Simulation summary

HgYCsSe<sub>3</sub> (Cmcm, No. 63) / MACE-MPA-0 (machine-learned potential) / volume: 33 Å³ per atom [measured: volume = 30.65 Å³/atom (153 K, diffraction)]
Ni4Bi3AsP4 (P1) / PET-OMat-S (machine-learned potential) / volume: 18 Å³ per atom
WSSe (Cm, No. 8) / PBE+D3(BJ) / volume: 19 Å³ per atom
alpha-PbO (P4/nmm) / r2SCAN+rVV10 / volume: 20 Å³ per atom [measured: volume = 19.65 Å³/atom (30 K, diffraction)]
PdTe2 (P-3m1) / PET-OMAD-S (machine-learned potential) / volume: 24 Å³ per atom [measured: volume = 23.90 Å³/atom (113 K, diffraction)]
AlCu<sub>4</sub> (R-3m, No. 166) / DFT-PBEsol / volume: 12 Å³ per atom
GeCSi<sub>6</sub> (R3, No. 146) / DFT-PBE / volume: 16 Å³ per atom
MoW<sub>2</sub>Si<sub>6</sub> (C222, No. 21) / DFT-PBE / volume: 14 Å³ per atom
zinc-blende Sn<sub>0.5</sub>Ge<sub>0.5</sub> / DFT-PBE / volume: 30 Å³ per atom
Al<sub>2</sub>LuLaO<sub>6</sub> (Imm2, No. 44) / MACE-MPA-0 (machine-learned potential) / volume: 11 Å³ per atom
CdGaInO<sub>4</sub> (Cm, No. 8) / DFT (LDA) / volume: 13 Å³ per atom
ordered MgGe<sub>0.5</sub>Si<sub>0.5</sub>O<sub>3</sub> (Cc, No. 9) / DFT-PBEsol / volume: 11 Å³ per atom
Cu2Ga2SeS3 (I4/mmm) / SevenNet-0 (machine-learned potential) / volume: 17 Å³ per atom
SnSi3 (P-4m2) / GFN1-xTB (tight binding) / volume: 18 Å³ per atom
Bi<sub>2</sub>AgS<sub>3</sub>Br (P2<sub>1</sub>/m, No. 11) / SevenNet-l3i5 (machine-learned potential) / volume: 25 Å³ per atom
NiFe<sub>3</sub>B<sub>4</sub> (Imm2, No. 44) / MACE-MPA-0 (machine-learned potential) / volume: 8 Å³ per atom